formula; space group; system; method; result; measured
tetragonal palladium monoxide; P4_2/mmc; -; PET-OMAD-S (machine-learned potential); "second-order elastic constant C44 29.06 GPa; Poisson's ratio (Hill) 0.405; longitudinal sound velocity vl (polycrystalline) 5.066 km/s; transverse sound velocity vt of the polycrystalline aggregate 2.028 km/s; elastic Debye temperature θD 296.2 K"; -
wurtzite Si0.5Ge0.5; P6_3mc; +3.6% biaxial strain in the (0001) plane; DFT (PBEsol); "second-order elastic constant C44 42.34 GPa; E(ε) − E(0) 31.34 meV per atom; mean in-plane stress σ∥ (positive = tensile) 6.120 GPa; Poisson's ratio (Hill) 0.174; longitudinal sound velocity vl (polycrystalline) 5.879 km/s; transverse sound velocity vt of the polycrystalline aggregate 3.692 km/s"; -
RuWTiC; P6_3mc; -; PET-OMat-S (machine-learned potential); "second-order elastic constant C44 72.51 GPa; Poisson's ratio (Hill) 0.311; longitudinal sound velocity vl (polycrystalline) 5.873 km/s; transverse sound velocity vt of the polycrystalline aggregate 3.075 km/s; elastic Debye temperature θD 436.9 K"; -
Ga2AlP2As; P3m1; -; MACE-MPA-0 (machine-learned potential); "second-order elastic constant C44 35.56 GPa; Poisson's ratio (Hill) 0.289; Vickers hardness (empirical model) 6.072 GPa; longitudinal sound velocity vl (polycrystalline) 5.924 km/s; transverse sound velocity vt of the polycrystalline aggregate 3.225 km/s; elastic Debye temperature θD 383.9 K"; -
Al2InScN4; R3m; -; PET-OMat-S (machine-learned potential); "second-order elastic constant C44 108.0 GPa; Poisson's ratio (Hill) 0.248; longitudinal sound velocity vl (polycrystalline) 8.341 km/s; transverse sound velocity vt of the polycrystalline aggregate 4.831 km/s; elastic Debye temperature θD 732.7 K"; -
Co2ZrSi2; I4/mmm; at 15 GPa; PET-OMAD-S (machine-learned potential); "second-order elastic constant C44 141.0 GPa; Poisson's ratio (Hill) 0.279; longitudinal sound velocity vl (polycrystalline) 7.654 km/s; transverse sound velocity vt of the polycrystalline aggregate 4.238 km/s; elastic Debye temperature θD 609.7 K"; -
GaAlScN3; P3m1; -; PET-OMat-S+D3(BJ) (machine-learned potential); "second-order elastic constant C44 119.6 GPa; Poisson's ratio (Hill) 0.248; longitudinal sound velocity vl (polycrystalline) 8.896 km/s; transverse sound velocity vt of the polycrystalline aggregate 5.149 km/s; elastic Debye temperature θD 798.7 K"; -
MgGeN2 (magnesium germanium nitride); P3m1; +1.5% biaxial strain in the (0001) plane; DFT (PBEsol); "second-order elastic constant C44 57.37 GPa; E(ε) − E(0) 5.014 meV per atom; mean in-plane stress σ∥ (positive = tensile) 4.402 GPa; Poisson's ratio (Hill) 0.266; longitudinal sound velocity vl (polycrystalline) 7.142 km/s; transverse sound velocity vt of the polycrystalline aggregate 4.032 km/s"; -
Al3NP2; P3m1; -; PET-OMat-S (machine-learned potential); "second-order elastic constant C44 42.81 GPa; Poisson's ratio (Hill) 0.294; Vickers hardness (empirical model) 6.852 GPa; longitudinal sound velocity vl (polycrystalline) 7.842 km/s; transverse sound velocity vt of the polycrystalline aggregate 4.237 km/s; elastic Debye temperature θD 545.6 K"; -
auricupride (Cu3Au); -; -; DFT (PBEsol); "second-order elastic constant C44 79.98 GPa; Poisson's ratio (Hill) 0.352; longitudinal sound velocity vl (polycrystalline) 4.412 km/s; transverse sound velocity vt of the polycrystalline aggregate 2.111 km/s; elastic Debye temperature θD 301.9 K"; C44 66.3 GPa (fcc, single crystal, ordered), Debye temperature 284 K
Al2AuCo; Fm-3m; -; DFT (PBEsol); "second-order elastic constant C44 79.04 GPa; polarization-averaged intraband plasma energy 5.996 eV; product of resistivity and electron mean free path, averaged over directions 8.124 10⁻¹⁶ Ω m²; Poisson's ratio (Hill) 0.410"; -
VTiGe2; P4/mmm; -; MACE-MPA-0 (machine-learned potential); "second-order elastic constant C44 20.33 GPa; Poisson's ratio (Hill) 0.335"; -
In3Ag2; P-3m1; -; MACE-MPA-0 (machine-learned potential); "second-order elastic constant C44 8.75 GPa; Poisson's ratio (Hill) 0.442; longitudinal sound velocity vl (polycrystalline) 2.601 km/s; transverse sound velocity vt of the polycrystalline aggregate 0.841 km/s; elastic Debye temperature θD 99.11 K"; -
KLi2Sb; Fm-3m; -; DFT (PBEsol); "second-order elastic constant C44 12.20 GPa; Poisson's ratio (Hill) 0.247; longitudinal sound velocity vl (polycrystalline) 3.872 km/s; transverse sound velocity vt of the polycrystalline aggregate 2.245 km/s; elastic Debye temperature θD 262.2 K"; -
Pb2AgLa; P4/nmm; -; PET-OMAD-S (machine-learned potential); "second-order elastic constant C44 17.17 GPa; Poisson's ratio (Hill) 0.329; longitudinal sound velocity vl (polycrystalline) 2.752 km/s; transverse sound velocity vt of the polycrystalline aggregate 1.388 km/s; elastic Debye temperature θD 155.0 K"; -
RbO2 (rubidium superoxide); I4/mmm; -; DFT-LDA; second-order elastic constant C44 -1.86 GPa; -
face-centered cubic platinum; -; -; DFT (PBEsol); "second-order elastic constant C44 76.95 GPa; Poisson's ratio (Hill) 0.395; longitudinal sound velocity vl (polycrystalline) 4.199 km/s; transverse sound velocity vt of the polycrystalline aggregate 1.752 km/s; elastic Debye temperature θD 239.4 K"; C44 76.5 GPa (single crystal, 300 K), Poisson's ratio 0.38 (fcc), longitudinal speed of sound 4080 m/s (fcc, 293 K), transverse speed of sound 1730 m/s, or 1.73 km/s (293 K), Debye temperature 225 K (fcc, 298 K)
AlCl3 (aluminum trichloride); R-3c; -; PET-OMAD-S (machine-learned potential); "second-order elastic constant C44 41.30 GPa; Poisson's ratio (Hill) 0.178; longitudinal sound velocity vl (polycrystalline) 5.587 km/s; transverse sound velocity vt of the polycrystalline aggregate 3.495 km/s; elastic Debye temperature θD 422.2 K"; -
tetragonal potassium hydrogen fluoride; -; at 4 GPa; PET-OMAD-S (machine-learned potential); "second-order elastic constant C44 15.84 GPa; Poisson's ratio (Hill) 0.336; longitudinal sound velocity vl (polycrystalline) 5.219 km/s; transverse sound velocity vt of the polycrystalline aggregate 2.594 km/s; elastic Debye temperature θD 378.7 K"; -
w-boron nitride; -; at 8 GPa; PET-OMAD-S (machine-learned potential); "second-order elastic constant C44 320.0 GPa; Poisson's ratio (Hill) 0.149; longitudinal sound velocity vl (polycrystalline) 15.83 km/s; transverse sound velocity vt of the polycrystalline aggregate 10.17 km/s; elastic Debye temperature θD 1855 K"; "BN (F-43m): Poisson's ratio 0.12 (single crystal, dense-aggregate value from single-crystal elastic constants); BN (w-BN (wurtzite), P63mc) at ambient pressure: Debye temperature 1460 K; BN (wurtzite, P63mc) at ambient pressure: longitudinal speed of sound 16000 m/s, or 16 km/s (orientational average, inelastic X-ray scattering), transverse speed of sound 11450 m/s (orientational average, inelastic X-ray scattering)"
hcp yttrium; P6_3/mmc; -; MEAM (force field); "second-order elastic constant C44 21.73 GPa; Poisson's ratio (Hill) 0.281; longitudinal sound velocity vl (polycrystalline) 4.125 km/s; transverse sound velocity vt of the polycrystalline aggregate 2.278 km/s; elastic Debye temperature θD 235.2 K"; C44 24.31 GPa (hcp, single crystal, 300 K), Poisson's ratio 0.258 (hcp), longitudinal speed of sound 4280 m/s (α), transverse speed of sound 2.4 km/s, Debye temperature 214 K (298 K, calorimetric)
Al2CuPt; P-6m2; -; PET-OMAD-S (machine-learned potential); "second-order elastic constant C44 68.48 GPa; Poisson's ratio (Hill) 0.332; longitudinal sound velocity vl (polycrystalline) 4.530 km/s; transverse sound velocity vt of the polycrystalline aggregate 2.274 km/s; elastic Debye temperature θD 313.8 K"; -
AlIn2PAs2; I-4m2; -; PET-OMAD-S (machine-learned potential); "second-order elastic constant C44 38.69 GPa; Poisson's ratio (Hill) 0.295; Vickers hardness (empirical model) 4.408 GPa; longitudinal sound velocity vl (polycrystalline) 4.593 km/s; transverse sound velocity vt of the polycrystalline aggregate 2.475 km/s; elastic Debye temperature θD 279.8 K"; -
Ta2HfCN2; P3m1; -; PET-MAD-S 1.6 (machine-learned potential); "second-order elastic constant C44 175.9 GPa; Poisson's ratio (Hill) 0.280; longitudinal sound velocity vl (polycrystalline) 5.279 km/s; transverse sound velocity vt of the polycrystalline aggregate 2.919 km/s; elastic Debye temperature θD 432.4 K"; -